Experiment gives unstrained SnS (Pnma) a volume of 24.31 Å³/atom (diffraction). According to rev-vdW-DF2, β-stannous sulfide (Cmcm) (+1.6% axial strain in the [001] direction) has an average volume per atom of 24.3 Å^3/atom.
When Ca3PbO (Pm-3m) is measured, the volume is 22.77 Å³/atom (diffraction). According to SevenNet-0 (machine-learned potential), antiperovskite Ca3PbO has an average volume per atom of 23.3 Å^3/atom.
According to SevenNet-0 (machine-learned potential), CaMgPt3O8 (R3m) has an average volume per atom of 13.0 Å^3/atom.
At the PBE level, ordered Mg0.25Zn0.75O (P3m1) shows an average volume per atom of 12.4 Å^3/atom.
According to PBE+D3(BJ), ordered GaSe0.75S0.25 (P3m1) has an average volume per atom of 23.8 Å^3/atom.
According to LDA, InB2N3 (P63/mcm) has an average volume per atom of 11.9 Å^3/atom.
According to PBE, Cr2MoO9 (Cmmm) has an average volume per atom of 13.7 Å^3/atom.
According to PET-MAD-S 1.6 (machine-learned potential), ordered Cd0.5Zn0.5Se (P-4m2) has an average volume per atom of 25.6 Å^3/atom.
According to GFN1-xTB (tight binding), Ga2PAs (Pm) (+1.2% biaxial strain in the (010) plane) has an average volume per atom of 23.6 Å^3/atom.
In experiments on HfSiO4 (I41/amd) at ambient pressure, the volume is 10.73 Å³/atom (diffraction). At the PBEsol level, hafnium(IV) silicate (Cmmm) (pressurized to 5 GPa) shows an average volume per atom of 9.9 Å^3/atom.
At the PBEsol level, CdZnTe2 (P3m1) shows an average volume per atom of 31.0 Å^3/atom.
At the PBE level, HfW2MoN4 (P3m1) shows an average volume per atom of 10.6 Å^3/atom.
According to MACE-MPA-0 (machine-learned potential), Sr2RuGeO6 (I4/m) has an average volume per atom of 12.1 Å^3/atom.
According to PET-OMat-S (machine-learned potential), Li2Sb2O3Te3 (R3) (-1% uniaxial strain along [0001]) has an average volume per atom of 21.4 Å^3/atom.
At the PBE+U level, MoMn2BiO8 (C2/m) shows an average volume per atom of 12.9 Å^3/atom.
At the PBE level, ordered Hf0.5Zr0.5O2 (P-4m2) shows an average volume per atom of 11.4 Å^3/atom.
According to SCAN, NaNbN2 (R-3m) has an average volume per atom of 12.0 Å^3/atom.
At the MACE-MPA-0 (machine-learned potential) level, Ti4CrAlN2 (P-6m2) (-0.5% uniaxial strain along [0001]) shows an average volume per atom of 12.8 Å^3/atom.
Experimentally, GaP (F-43m) at ambient pressure has a volume of 20.24 Å³/atom (diffraction). According to PBEsol, gallium monophosphide (R-3m) (pressurized to 12 GPa) has an average volume per atom of 18.4 Å^3/atom.
According to PET-OMAD-S (machine-learned potential), Ti2N2O (Cmc21) has an average volume per atom of 16.2 Å^3/atom.
According to r2SCAN, Co4NiSi10 (Immm) (+1.6% biaxial strain in the (001) plane) has an average volume per atom of 12.8 Å^3/atom.
According to PBE, AgCuAuSn (F-43m) has an average volume per atom of 18.2 Å^3/atom.
According to r2SCAN, WHf2SiO8 (Pm) (at 4.5 GPa) has an average volume per atom of 10.8 Å^3/atom.
At the PBE+D3 level, ordered GaTe0.75S0.25 (P3m1) (biaxially strained by -1% in the (0001) plane) shows an average volume per atom of 28.4 Å^3/atom.